PET-OMAD-S (machine-learned potential) run on ordered Cs0.5Rb0.5Au in Fm-3m, No. 225 finished: polycrystalline longitudinal sound velocity = 1.908 km s⁻¹, shear sound speed (polycrystalline) = 1.055 km s⁻¹, Debye temperature Θ_D from the average sound velocity = 107.5 K
PBEsol run on CoNiGeSi in Pmm2, No. 25, +0.8% uniaxial strain along [001] finished: mean atomic volume = 12 Å3/atom
PBE run on NiCuAl in P3m1, +1.2% biaxial strain in the (10-10) plane finished: calculated band gap E_g = 0.0 eV
Stillinger-Weber (force field) run on ordered Cd0.25Zn0.75S0.25Te0.75 in Pmm2, No. 25 finished: wavenumber of the lowest-lying optical phonon at the Brillouin zone centre (negative if imaginary) = 59.70 cm⁻¹
MACE-MPA-0 (machine-learned potential) run on HfSn3Se8 in Cmmm, No. 65 finished: mean atomic volume = 27 Å3/atom
PBEsol run on GeSi4C5 in R3m finished: electron effective mass m* = 0.30 mₑ
WC run on CuGaSiO4 in I212121, No. 24, at 3 GPa finished: calculated direct band gap = 0.503 eV
PBEsol run on ZnGa2SiO6 in P4/mmm, No. 123, on the lattice of ZnIn2SiO6 finished: mean distance to the closest neighbouring atom = 1.931 Å, ⟨d_NN⟩ (Ga site, 12-fold coordination) = 2.637 Å
r2SCAN run on InGe2SbS5, sheet, +3.6% biaxial strain in its plane finished: electron effective mass m* = 0.31 mₑ
SCAN run on cubic LaAlO3 in Pm-3m, +1.5% biaxial strain in the (110) plane finished: mean atomic volume = 11 Å3/atom [measured: unstrained LaAlO3 (Pm-3m): volume 11.08 Å³/atom (diffraction)]
rigid-ion Morse (force field) run on ordered Mg0.25Zn0.75O in P3m1, No. 156, -1% biaxial strain in the (0001) plane finished: E(ε) − E(0) = 1.336 meV per atom, average in-plane stress (σ_xx + σ_yy)/2 (tensile > 0) = -1.850 GPa
SCAN run on ordered Hg0.25Mg0.75S0.75Se0.25 in P3m1, No. 156 finished: calculated band gap E_g = 1.5 eV
r²SCAN+rVV10 run on Sr3Fe2O5Br2 in I4/mmm, No. 139 (remark: not the ground state) finished: density of states within about 0.4 eV of the Fermi energy = 0.158 states/eV per atom, spin polarisation near the Fermi level = -49.27 %, largest on-site spin moment = 3.649 μB [measured: ordered moment 4.07 μB (for Fe, at 2 K, by neutron diffraction, on a powder)]
PBE run on In2Ga3P4As in Imm2, +1.6% biaxial strain in the (010) plane, other dimensions held finished: mean distance to the closest neighbouring atom = 2.487 Å, shortest In–neighbor distance in the first coordination shell = 2.569 Å, longest In–neighbour distance in the first coordination sphere = 2.586 Å
r2SCAN run on AlTe (aluminum monotelluride), nanosheet finished: mean 2D Young's modulus = 24.86 N/m
optB88-vdW run on ZrS2 in P63mc finished: B_0 = 41 GPa [measured: ZrS2 (P-3m1): bulk modulus 32.7 GPa (powder, synchrotron XRD without pressure medium)]